Computed values

formula  symmetry  method  remark  top optical phonon [cm-1]  expt.
ordered Na0.5Li0.5NbO2  P-3m1  DFT-r2SCAN  without LO-TO splitting  707  -
HgZn2S3  Fdd2  DFT-r2SCAN  without LO-TO splitting  332  -
Cu7Ag  I4/mmm  DFT-r2SCAN  without LO-TO splitting  241  -
FeTh2Se5  C2/c  DFT-r2SCAN  without LO-TO splitting  207  -
BaCu2RhF8  C2/m  DFT-r2SCAN  has imaginary modes; without LO-TO splitting  516  -
zinc-blende CdO  -  DFT-r2SCAN  without LO-TO splitting  340  CdO (rocksalt, Fm-3m): highest zone-centre phonon = 262 cm⁻¹ (infrared measurements)
Rb2Co3S4  Ibam  DFT-r2SCAN  without LO-TO splitting  341  -
Zr3Cu4Si2  P-62m  DFT-r2SCAN  without LO-TO splitting  378  -
fergusonite LuNbO4  C2/c  DFT-r2SCAN  without LO-TO splitting  812  -
Sb6O5F8  P1  r²SCAN+rVV10  without LO-TO splitting  792  -
layered perovskite Na2La2Ti3O10  -  DFT-r2SCAN  without LO-TO splitting  914  highest zone-centre phonon = 902 cm⁻¹ (powder, Raman spectroscopy)
Ca3Ga4O9  Cmm2  DFT-r2SCAN  without LO-TO splitting  784  -
rock-salt InAs  Fm-3m  DFT-r2SCAN  without LO-TO splitting  113  InAs (zinc blende, F-43m): highest zone-centre phonon = 218.7 cm⁻¹ (300 K, micro-Raman backscattering)
Ca5Te3O14  Cmce  DFT-r2SCAN  without LO-TO splitting  831  -
CoGa3  P42/mnm  DFT-r2SCAN  without LO-TO splitting  327  -
Ba7Ti2Nb4O21  R-3m  DFT-r2SCAN  without LO-TO splitting  852  -
Sr2RuO5  Pnma  PBEsol+U  has imaginary modes; without LO-TO splitting  740  -
RbMgI3  Pnma  r²SCAN+rVV10  without LO-TO splitting  260  -
LaInSe2  Amm2  r²SCAN+rVV10  has imaginary modes; without LO-TO splitting  203  -
Ca2YSbO6  R-3  DFT-r2SCAN  without LO-TO splitting  737  -
BaCa2PdO5  Immm  DFT-r2SCAN  has imaginary modes; without LO-TO splitting  632  -
rosiaite-type SrSb2O6  -  DFT-r2SCAN  without LO-TO splitting  666  -
TbCl2F  C2/c  DFT-r2SCAN  without LO-TO splitting  481  -
MgAl2Te4  I-4  r²SCAN+rVV10  without LO-TO splitting  333  -
Ag3Cl2F  I4/mmm  DFT-r2SCAN  has imaginary modes; without LO-TO splitting  287  -
SrLaRhO4  I4mm  DFT-r2SCAN  has imaginary modes; without LO-TO splitting  641  -
Y2CuO4  Cmce  DFT-r2SCAN  without LO-TO splitting  622  -
Hg2Mn2SF6  Fd-3m  PBEsol+U  has imaginary modes; without LO-TO splitting  426  -
CaYMo2O8  I-4  r²SCAN+U  without LO-TO splitting  881  -
MoS2  P-6m2  r²SCAN+rVV10  without LO-TO splitting  473  MoS2 (P63/mmc): highest zone-centre phonon = 470 cm⁻¹ (300 K, infrared reflectivity)
Ba2CoInO5  P21  r²SCAN+U  without LO-TO splitting  708  -
Ca2NF  Fd-3m  DFT-r2SCAN  without LO-TO splitting  541  -